DFT results

Crystal; Space group; Case; Functional; Remark; Result; measured
tetragonal Zr2Zn; I4/mmm; -; LDA; -; "density of states within about 0.2 eV of the Fermi energy 1.105 states/eV per atom; mean carrier speed at the Fermi energy 3.192 10⁵ m/s"; -
MnP-type chromium phosphide(001); -; 8.9 Å film; PBE; doubtful; "mean distance to the closest neighbouring atom 2.315 Å; z_max − z_min of the slab's atomic positions 8.292 Å; minimum interatomic distance 2.298 Å"; -
MnCoNi2; Pmmm; (110) surface, 8.1 Å film; PBEsol; "not the ground state; doubtful"; specific surface energy 1.9 J/m^2; -
hexagonal ReB2; P63/mmc; Cr substituting for Re, 1 in 8; PBEsol; -; density of states within about 0.4 eV of the Fermi energy 0.258 states/eV per atom; -
orthorhombic HfSnO4(010); Cmmm; 6.8 Å film; LDA; -; ionization potential (IP) 7.9 eV; -
orthorhombic Fe3Co(010); Cmmm; 4.0 Å film; PBEsol; doubtful; density of states within about 0.2 eV of the Fermi energy 0.975 states/eV per atom; -
hexagonal NbW2MoSe8; P-6m2; As on the Se site (site 3 of 4), 1 in 24; GFN1-xTB (tight binding); -; density of states within about 0.4 eV of the Fermi energy 0.391 states/eV per atom; -
rhombohedral YInTeSe(11-20); R3m; 8.4 Å film; PBEsol; -; specific surface energy 0.5 J/m^2; -
stishovite (silica); -; -; HSE06+D4; -; "calculated width of the largest electronic gap close to EF 7.663 eV; calculated HOMO-LUMO energy gap ΔEHL 7.663 eV"; optical gap 8.75 eV (single crystal, 290 K, optical absorption threshold)
rhombohedral ordered MgS0.5Se0.5; R3m; neutral H in an interstitial position, 32-atom cell; HSE06@PBE; -; "calculated width of the largest electronic gap close to EF 1.638 eV; calculated HOMO-LUMO energy gap ΔEHL 1.638 eV; total magnetic moment per cell 1 Bohr magnetons; largest atomic spin magnetic moment 0.186 Bohr magnetons"; -
Hf3Se2S3Te; -; 2D sheet; r2SCAN; doubtful: it includes the strain energy of another functional's geometry; mixing enthalpy ΔH_mix with respect to Hf3Se5Te and Hf3S5Te in the same 2D structure -0.982 meV per atom; -
cubic Na2PtH6(111); Fm-3m; 12.5 Å film; PBE0@PBE; -; conduction band minimum below the vacuum level 1.5 eV; -
In2AlP2As; P3m1; (11-20) surface, 8.3 Å film; r2SCAN+D3(BJ); -; ionization potential (IP) 5.6 eV; -
tetragonal SrAl4(100); I4/mmm; 6.6 Å film; r2SCAN; -; calculated band gap Eg 0.0 eV; -
BaZrAl4Si3Ge; Pm; -; RPBE; doubtful: the k-mesh, or the interpolation on it, may be too coarse; density of states within about 0.4 eV of the Fermi energy 0.367 states/eV per atom; -
alpha-magnesium sulfate; -; -; PBE+D3; -; "calculated width of the largest electronic gap close to EF 5.352 eV; calculated HOMO-LUMO energy gap ΔEHL 5.352 eV"; -